a (010)-oriented Sr2CuF6 surface [Cmce] was studied in r²SCAN+U+rVV10, where its surface energy equals 0.7 J/m2.

Li3CaMnN3 [R-3] was studied in r²SCAN, where its calculated band gap equals 1.5 eV. Measurements on it find a band gap of 1.19 eV (powder, diffuse reflectance).

The (010) surface of Ag2CdSnTe3S [Cm] was studied in r²SCAN, where its adsorption energy of whole CH4 in r2SCAN equals -0.15 eV.

BiInTe [Pnma] was studied in r²SCAN+rVV10, where its density equals 7.20 g/cm³, its energy above competing phases equals -13 meV/atom and its cohesive energy equals 2.85 eV/atom.

Within r²SCAN+rVV10, a (0001)-oriented Li2ZrN2 surface [P-3m1] is found to have an ionization energy of 2.5 eV.

Within r²SCAN+U, scaled to measurement, BaMgF4 [Cmc21] is found to have an energy of Mn²⁺'s emission from r2SCAN+U of 2.04 eV.

a (100)-oriented α-PdBi2 surface was studied in r²SCAN, where its work function equals 4.1 eV.

a (110)-oriented Gd2Ti2O7 surface [Fd-3m] was studied in RPBE, where its adsorption energy of O by RPBE equals 2.51 eV.

B4C [Cm] was studied in the study of doping limits (r²SCAN+rVV10, against HSE06's band edges), where its n-type doping limit below the conduction-band bottom equals 2.28 eV, its p-type doping limit above the valence-band top equals -0.56 eV and its higher doping limit equals 2.28 eV.

Within HSE, Cd8Zn3TcTe12 [P1] is found to have a calculated band gap of 1.6 eV.

Within harmonic phonons (r²SCAN+U, with PBEsol+U's Born charges), NiTeO3 [Pnma] is found to have a lowest optical phonon at Γ (negative if imaginary) by r2SCAN+U of 100 cm⁻¹, a highest phonon at Γ without the LO shift by r2SCAN+U of 696 cm⁻¹, a lowest phonon among the waves that double the cell (negative if imaginary) by r2SCAN+U of 64 cm⁻¹, a most imaginary phonon (negative, or 0 if there is none) by r2SCAN+U of 0 cm⁻¹, a top of the phonon spectrum by r2SCAN+U of 719 cm⁻¹ and a mean phonon frequency by r2SCAN+U of 327 cm⁻¹.

a (130)-oriented Y3IrO surface [Cmcm] was studied in r²SCAN+rVV10, where its work function equals 3.4 eV.